Calculated properties

| Crystal | Symmetry | Functional | Remark | top zone-centre optical mode [1/cm] | experimental value |
|---|---|---|---|---|---|
| monoclinic CeTaO4 | - | r²SCAN+U | without LO-TO splitting | 864 | - |
| SrZnMn(PO4)2 | #2 | r²SCAN+U | without LO-TO splitting | 1161 | - |
| BaCu4As2 | #166 | r2SCAN | has imaginary modes; without LO-TO splitting | 201 | - |
| YAsO3 | #160 | r2SCAN | without LO-TO splitting | 746 | - |
| KIO3 | #146 | r2SCAN | has imaginary modes; without LO-TO splitting | 797 | - |
| Zn2P2S7 | #5 | r2SCAN | without LO-TO splitting | 602 | - |
| Zr2NiRuSb2 | #122 | r2SCAN | without LO-TO splitting | 238 | - |
| Mo2S3 | #11 | r2SCAN | has imaginary modes; without LO-TO splitting | 469 | - |
| ZnTe | #181 | r²SCAN+rVV10 | without LO-TO splitting | 198 | ZnTe (zinc blende, F-43m): highest zone-centre phonon = 177 cm⁻¹ (single crystal, 300 K, off-resonance Raman) |
| CsFeMo2O8 | #147 | r²SCAN+U | without LO-TO splitting | 965 | - |
| Ba2VO4 | #14 | r²SCAN+U | without LO-TO splitting | 762 | - |
| NaSr4B3N6 | #229 | r2SCAN | without LO-TO splitting | 1714 | - |
| K2SiS3 | #12 | r²SCAN+rVV10 | without LO-TO splitting | 593 | - |
| Sr4RuO6 | #167 | r2SCAN | without LO-TO splitting | 581 | - |
| Zr5Al3C | P63/mcm | r2SCAN | without LO-TO splitting | 657 | - |
| Ba2YCu3O7 | #47 | r2SCAN | without LO-TO splitting | 576 | - |
| C4H7ClN2Na2O4S | Imma | r²SCAN+rVV10 | without LO-TO splitting | 3572 | - |
| SrZn(SO4)2 | #148 | r2SCAN | without LO-TO splitting | 1171 | - |
| CuSnO(AsO4) | #15 | r2SCAN | has imaginary modes; without LO-TO splitting | 855 | - |
| YGaIrO6 | P-31c | r2SCAN | without LO-TO splitting | 744 | - |
| Ag3(PF6)F2 | #21 | r²SCAN+rVV10 | has imaginary modes; without LO-TO splitting | 852 | - |
| CuGa5Te8 | #5 | r²SCAN+rVV10 | without LO-TO splitting | 227 | - |
| cubic Dy2O3 | - | r2SCAN | without LO-TO splitting | 596 | highest zone-centre phonon = 589 cm⁻¹ (powder, Raman) |
| CoPdP | P4/nmm | r2SCAN | without LO-TO splitting | 449 | - |
| chalcopyrite CuBS2 | - | r2SCAN | without LO-TO splitting | 654 | - |
| RbMnCl3 | Pm-3m | r²SCAN+U | without LO-TO splitting | 237 | - |
| Ag3IrF7 | #8 | PBEsol+U | without LO-TO splitting | 577 | - |
| RbAlF4 | #59 | r2SCAN | without LO-TO splitting | 686 | - |
| Mg3CdTe4 | #115 | r²SCAN+rVV10 | without LO-TO splitting | 286 | - |
| BaAg4Cu3F12 | #204 | r2SCAN | has imaginary modes; without LO-TO splitting | 476 | - |
| Cs4BiSbCl12 | I41/amd | r²SCAN+rVV10 | without LO-TO splitting | 333 | - |
| BaFe2Al9 | #191 | r2SCAN | without LO-TO splitting | 462 | - |